DFT results

Compound  Space group  Case  Method  Remark  Result  observed
KNiH9C2O10  P-1  -  r2SCAN+U  -  formation enthalpy -1.34 eV atom⁻¹  -
Sr3Pr4O9  P-3m1  elements: metals  r²SCAN  -  minimum site-exchange energy of two unlike atoms 0.51 eV  -
Hf1 Ni1 O6 Sc2  R3  -  r2SCAN+U  the magnetic order is undecided  magnetization M 0.20 Bohr magnetons per atom  -
Ga1 O4 Sb1  P2_12_12  -  r2SCAN+rVV10  -  rigidity modulus 101 GPa; Young's modulus 263 GPa  -
Li1 Mg1 Ni1 Zn3 (10-10)  P6_3mc  -  r²SCAN  -  adsorption energy of the undissociated H2 molecule with the r²SCAN meta-GGA -0.05 eV  -
Ga1 In1 S3  P6_1  -  evGW0  -  calculated band gap E_g 3.66 eV  band gap 2.73 eV (imaging spectroscopic ellipsometry)
Bi1 Hf1 Ta1  P4/nmm  -  r²SCAN  -  calculated band gap E_g 0.00 eV  -
Rb6Cu3MnTa2Se4S8  Fddd  (021) surface  r²SCAN  -  specific surface energy 0.20 J/m2  -
Ba4 Ir9 O27 (0001)  P-3m1  -  r²SCAN  -  specific surface energy 0.43 J/m2  -
Ag8 Al15 Cu8 Re1 S32  P-4  -  r2SCANh  -  crystal density 3.93 g/cc  -
In2Si2O5  Iba2  no spin  r²SCAN  -  crystal density 3.99 g/cc; cohesive energy per atom 5.39 eV atom⁻¹  -
Al2 Mg1 Te4  Pna2_1  -  derived from HSE06, and from the study of doping limits (r2SCAN+rVV10, against HSE06's band edges)  -  energy span from the hole-doping limit to the electron-doping limit 1.19 eV  -